Calculated properties

r2SCAN meta-GGA predicts that TiO$_{2}$-B (+1% uniaxial strain parallel to [010]) has a volume of 11.9 Å³/atom. Experiment gives unstrained TiO2 (P42/mnm) a volume of 10.39 Å³/atom (diffraction). r2SCAN+D3(BJ)+SOC gives weberite-type La$_{3}$TaO$_{7}$ (Cmcm) (+1% uniaxial strain parallel to [100]) a volume of 14.9 Å³/atom. PET-MAD-S 1.6+D3(BJ) (machine-learned potential) gives KNaLiVTe$_{4}$ (I$\bar{4}$) a volume of 32.8 Å³/atom. DFT (PBEsol) gives NiSn2 (Pnnm) a volume of 20.5 Å³/atom. r2SCAN+rVV10 gives VNi2Pd (P4/mmm) a volume of 12.1 Å³/atom. DFT (PBEsol) predicts that Li$_{3}$PS$_{4}$ (I$\bar{4}$3m) has a volume of 17.0 Å³/atom. r2SCAN+D3(BJ)-ATM gives Y$_{4}$N$_{2}$BrCl$_{5}$ (Cm) a volume of 22.7 Å³/atom. SevenNet-l3i5 (machine-learned potential) predicts that CsTlIn$_{2}$I$_{4}$ (P2/m) has a volume of 47.9 Å³/atom.